{"compound": "tantalum borate", "space_group": "I41/a, tetragonal", "method": "DD-r2SCANH with spin-orbit coupling", "calculated band gap [eV]": 5.24}
{"compound": "KAgSe", "space_group": "P4/nmm, tetragonal", "method": "r2SCAN+rVV10", "density-of-states mass of the electrons [mₑ]": 0.19, "electron mass in the lightest direction [mₑ]": 0.19, "electron mass in the heaviest direction [mₑ]": 0.23, "electrons' distance to the next band at their edge [eV]": 2.15, "density-of-states mass of the holes [mₑ]": 3.25, "hole mass in the lightest direction [mₑ]": 0.60}
{"compound": "ThRu2Si2", "space_group": "I4/mmm, tetragonal", "method": "r²SCAN", "phonon-limited resistivity at 300 K along the best direction in r2SCAN [μΩ cm]": 10.33, "ratio of the highest to the lowest resistivity by direction in r2SCAN": 2.7, "phonon-limited resistivity at 77 K by Ziman's formula in r2SCAN [μΩ cm]": 2.80, "rise of the phonon-limited resistivity with temperature at 300 K in r2SCAN [% per K]": 0.373, "Drude lifetime of the electrons at 300 K in r2SCAN [fs]": 13.6, "plasma energy in r2SCAN [eV]": 4.49}
{"compound": "Cd2SiF6", "space_group": "R3m, rhombohedral", "method": "r2SCAN, static, by perturbation theory", "powder's static d [pm/V]": 0.73, "static d for like polarisations in the best direction [pm/V]": 1.40}
{"compound": "CaTl3", "space_group": "I4/mmm, tetragonal", "method": "r²SCAN", "volume [Å³ per atom]": 28.4, "experiment": "CaTl3 (Pm-3m): volume 27.54 Å³/atom (diffraction)"}
{"compound": "β-stannous fluoride", "space_group": "P212121, orthorhombic", "method": "DD-r2SCANH with spin-orbit coupling", "calculated band gap [eV]": 5.54}
{"compound": "Ti2NbC3", "space_group": "P63/mmc, hexagonal", "method": "isotropic Eliashberg theory in PBEsol", "superconducting temperature by isotropic Eliashberg theory [K]": 11.9}
{"compound": "gadolinium fluoride", "space_group": "P63/mmc, hexagonal", "method": "r²SCAN", "calculated least direct gap [eV]": 6.04, "experiment": "GdF3 (Pnma): band gap 11.0 eV (film)"}
{"compound": "BaSrNH", "space_group": "P21/m, monoclinic", "method": "r2SCAN+rVV10", "volume [Å³ per atom]": 21.0}
{"compound": "potassium pentaselenide", "space_group": "Cmcm, orthorhombic", "method": "r2SCAN, of the electrons alone, at long wavelengths", "birefringence": 0.356, "refractive index": 2.889}
{"compound": "anti-CdI2-type silver(I) oxide", "method": "r2SCAN+rVV10", "remark": "the magnetic order is undecided", "largest atomic moment [μB]": 0.24, "magnetisation [T]": 0.10, "size of the spin polarisation at Fermi level [%]": 43, "lead of parallel spins over the best other order [meV per magnetic atom]": 3}
{"compound": "SnSb2", "space_group": "P-3m1, trigonal", "system": "wavelength: 300, thickness: 10", "method": "PBEsol, for the best-conducting or the mean polarisation", "energy of the lowest plasmon for the best-conducting or the mean polarisation [eV]": 4.67}
{"compound": "lead selenate", "space_group": "I41/a, tetragonal", "method": "r²SCAN", "density [g/cm³]": 6.75, "energy above competing phases [meV/atom]": 11, "cohesive energy [eV/atom]": 3.82, "experiment": "PbSeO4 (P21/c): density 6.37 g/cm³ (293 K)"}
{"compound": "Ca2ScNbO6", "space_group": "R3, rhombohedral", "method": "LDA", "magnetic moment [μB per atom]": 0.00}
{"compound": "Zn3S4", "space_group": "C2/c, monoclinic", "method": "r²SCAN", "density [g/cm³]": 3.80, "cohesive energy [eV/atom]": 3.04}
{"compound": "lithium tetrafluoroaluminate", "space_group": "C2/m, monoclinic", "method": "HSE06", "calculated band gap [eV]": 9.27}
{"compound": "LCO", "space_group": "P63mc, hexagonal", "system": "non-spin-polarized", "method": "r2SCAN+U", "calculated band gap [eV]": 2.86}
{"compound": "NaLiV2O6", "space_group": "C2/c", "method": "r²SCAN", "static dielectric constant": 9.3}
{"compound": "potassium telluride", "space_group": "P-62m, hexagonal", "method": "r2SCAN+rVV10", "volume [Å³ per atom]": 39.9, "experiment": "K2Te (Fm-3m): volume 45.15 Å³/atom (diffraction)"}
{"compound": "Mo5NiGe2", "space_group": "I4/mcm, tetragonal", "system": "compare: mixture", "method": "LDA", "calculated band gap in LDA [eV]": 0.00}
{"compound": "CsLiBeCl4", "space_group": "I-4, tetragonal", "method": "HSE06", "calculated band gap [eV]": 7.19}
{"compound": "Hf5Ge3C", "space_group": "P63/mcm", "method": "r2SCAN+rVV10", "magnetic moment [μB per atom]": 0.00}
{"compound": "mercury(I) sulfate", "space_group": "P2/c, monoclinic", "method": "r2SCAN+D4", "volume [Å³ per atom]": 16.6, "experiment": "volume 16.61 Å³/atom (diffraction)"}
{"compound": "PbGa2S4", "space_group": "I4, tetragonal", "method": "r2SCAN+rVV10", "lowest optical vibration at Γ [cm⁻¹]": 32, "highest vibration at Γ, with the longitudinal shift [cm⁻¹]": 401}
{"compound": "Ba2TiSnO6", "space_group": "Fm-3m, cubic", "system": "temperature: 600, bands: hse06, doping: 21", "method": "r2SCAN's bands fitted to HSE06's (with spin-orbit coupling)", "band gap of the bands used, in HSE06 with spin-orbit coupling, negative for an overlap [eV]": 4.59}
{"compound": "lithium sulfate", "space_group": "P63/m, hexagonal", "method": "r2SCAN+rVV10", "calculated least direct gap [eV]": 6.67}
{"compound": "InTaO3", "space_group": "R-3", "method": "r²SCAN", "electronic permittivity by r2SCAN": 5.78}
{"compound": "Sr2TaCu3P4", "space_group": "P-3m1, trigonal", "method": "r2SCAN+rVV10", "formation energy [eV per atom]": -0.77}
{"compound": "RuOsAl2", "space_group": "Fm-3m, cubic", "method": "r²SCAN", "ratio of the second-greatest to the greatest of the three principal plasma energies": 1, "mean ε2 of the transitions between bands from 800 to 2500 nm": 2.3, "mean absorption of a small sphere in water from 700 to 1350 nm [μm² per μm³]": 1.5, "mean absorption of a small sphere in water from 400 to 700 nm [μm² per μm³]": 29.4}
{"compound": "NaCaYSe3", "space_group": "Imm2", "method": "r2SCAN+rVV10, averaged at 300 K", "mean hole mass [mₑ]": 0.65}
{"compound": "ThCuSnSb", "space_group": "P4/nmm", "method": "r2SCAN with spin-orbit coupling", "inversion energy by r2SCAN (negative if inverted) [eV]": -1.45}
{"compound": "YbAlSi", "space_group": "I41md, tetragonal", "method": "r²SCAN", "phonon-limited resistivity at 300 K along the best direction in r2SCAN [μΩ cm]": 23.84, "ratio of the highest to the lowest resistivity by direction in r2SCAN": 1.13, "phonon-limited resistivity at 77 K by Ziman's formula [μΩ cm]": 4.34, "rise of the phonon-limited resistivity with temperature at 300 K in r2SCAN [% per K]": 0.364, "Drude lifetime of the electrons at 300 K in r2SCAN [fs]": 17.9, "plasma energy in r2SCAN [eV]": 3.26}